Simulation summary

We ran mBEEF on Ca2HfS4 [Pbam, #55] (lattice fixed to that of Sr2HfS4) and found that its directionally averaged hole effective mass (harmonic mean) is 0.798 m0. When monoclinic WO3 [P21/c] (+3% shear strain between [010] and [001]) is calculated with HSE06 hybrid DFT, the directionally averaged hole effective mass (harmonic mean) is 1.616 m0, the energy relative to the unstrained structure is 2.635 meV per atom and the σ_shear is 1.970 GPa. We ran r2SCAN meta-GGA on Mn2P2O7 [P21/c, #14] and found that its directionally averaged hole effective mass (harmonic mean) is 1.645 m0 and its maximum site-projected spin moment is 4.588 μ_B. When Li3Ba2SrAsSb2 [Amm2] is calculated with DFT (PBEsol), the directionally averaged hole effective mass (harmonic mean) is 0.231 m0. When CF2OS [P21/c, #14] is calculated with vdW-DF2 (remark: doubtful), the directionally averaged hole effective mass (harmonic mean) is 3.182 m0. When K2MnS2 [Ibam, #72] (-0.75% uniaxial strain parallel to [100]) is calculated with r2SCAN meta-GGA, the directionally averaged hole effective mass (harmonic mean) is 1.145 m0, the maximum site-projected spin moment is 4.342 μ_B, the energy relative to the unstrained structure is 0.138 meV per atom and the uniaxial stress (tension positive) is -0.183 GPa. Experimentally, unstrained K2MnS2 (orthorhombic K2MnS2 type, Ibam) has an ordered moment of 2.279 μB (single crystal, for Mn, 4 K, single-crystal neutron diffraction). We ran DFT (PBEsol) on Al5GaN5As [P1, #1] (+2.4% equibiaxial strain in (001), other strain components zero) and found that its directionally averaged hole effective mass (harmonic mean) is 0.722 m0, its energy relative to the unstrained structure is 15.84 meV per atom and its mean biaxial stress (tension positive) is 8.272 GPa. When TeAsI [P21/m, #11] is calculated with PBEsol+D3(BJ), the directionally averaged hole effective mass (harmonic mean) is 0.705 m0. We ran DFT (PBEsol) on chalcopyrite CuGaTe2 (+1% uniaxial strain parallel to [110]) and found that its directionally averaged hole effective mass (harmonic mean) is 0.094 m0, its energy relative to the unstrained structure is 0.603 meV per atom and its uniaxial stress (tension positive) is 0.720 GPa. In experiments on CuGaTe2 (I-42d), the hole mass is 0.65 m_e (powder, doped, 300 K, density-of-states mass from measured Seebeck and Hall data). When MgZnIn4Se8 [R3m] is calculated with r2SCAN meta-GGA (remark: doubtful), the directionally averaged hole effective mass (harmonic mean) is 0.691 m0. We ran rev-vdW-DF2 on PbSrPBr [R3m, #160] (+1% uniaxial strain parallel to [1-100]) and found that its directionally averaged hole effective mass (harmonic mean) is 0.761 m0, its energy relative to the unstrained structure is 0.416 meV per atom and its uniaxial stress (tension positive) is 0.466 GPa. We ran r2SCAN+D3(BJ) on C2I4O2Pt2 [C2/c, #15] (biaxially strained by +0.8% in the (010) plane) (remark: doubtful) and found that its directionally averaged hole effective mass (harmonic mean) is 1.889 m0.